compound	symmetry	case	theory	remark	result	experiment
Sn2PbCdSe4	Cmmm, #65	-	vdW-DF-cx	-	volume 27 Å³/atom	-
Mn2Fe4CoNi5	Pmm2, #25	-	PET-OMat-S (machine-learned potential)	-	volume 11 Å³/atom	-
Ca3Ti2O7	Cmc2_1, #36	-	PBE0	-	calculated smallest direct gap 4.818 eV	band gap = 3.94 eV (single crystal, 300 K, optical absorption)
Sc4InC2Pb	P-6m2	-	DFT-LDA	-	calculated band gap 0.0 eV	-
HfTiRhAg3	P4mm, #99	-	SevenNet-l3i5 (machine-learned potential)	-	energy of formation -0.2 eV/atom	-
Zr8Rh2FeNi	P42_12, #90	(001) in-plane biaxial strain of -0.75%	r²SCAN	-	volume 19 Å³/atom	-
Ag4Ga	I-42m, #121	-	BEEF-vdW	-	density of states within about 0.2 eV of the Fermi level 0.432 states/eV per atom	-
Ta2Mo3	C2/m, #12	-	MACE-MPA-0 (machine-learned potential)	-	shear modulus (Hill average) 97.45 GPa; Young's modulus (Hill average) 262.9 GPa; Poisson's ratio (Hill average) 0.349; longitudinal speed of sound in a polycrystal 5.700 km/s; transverse speed of sound in a polycrystal 2.745 km/s; elastic Debye temperature 359.6 K	-
Li7Nb12N24	P-1	-	GGA-PBEsol	-	density 4.888 g/cm³; mean distance to the nearest neighbour 1.920 Å; lattice constant a 5.260 Å; lattice constant b 9.246 Å; lattice constant c 10.69 Å; mean distance from the N site to its first shell of neighbours 2.139 Å	-
ZrB12 (zirconium dodecaboride)	Fm-3m, #225	-	GGA-PBEsol	-	volume 8 Å³/atom	volume = 7.81 Å³/atom (140 K, diffraction)
Ta2WSi3C6	P3m1, #156	-	PET-OMat-S (machine-learned potential)	-	bulk modulus 204 GPa	-
La3Pt2AuIn3	P-62m, #189	-	HSE	without LO-TO splitting	top optical phonon 149 cm-1	-
pyrite-type iridium oxide	-	(001) in-plane biaxial strain of -3%	r²SCAN	-	density 13.04 g/cm³; mean distance to the nearest neighbour 1.979 Å; shortest distance from Ir to its first shell of neighbours 1.979 Å; longest distance from Ir to its first shell of neighbours 2.001 Å; strain normal to the (001) plane 3.049 %	unstrained IrO2 (P42/mnm): density = 11.7 g/cm³
Hf4ZnGaN2	P-6m2, #187	uniaxial ε_[11-20] = +3%, ε_⊥ = 0	BEEF-vdW	-	density of states within about 0.2 eV of the Fermi level 0.319 states/eV per atom	-
InAl2NSb2	Cm, #8	-	HSE	-	calculated band gap 0.0 eV	-
SbCl5 (antimony pentachloride)	P2_1/c, #14	-	vdW-DF3-opt2	-	hole mass (harmonic mean over directions) 2.276 m_e	-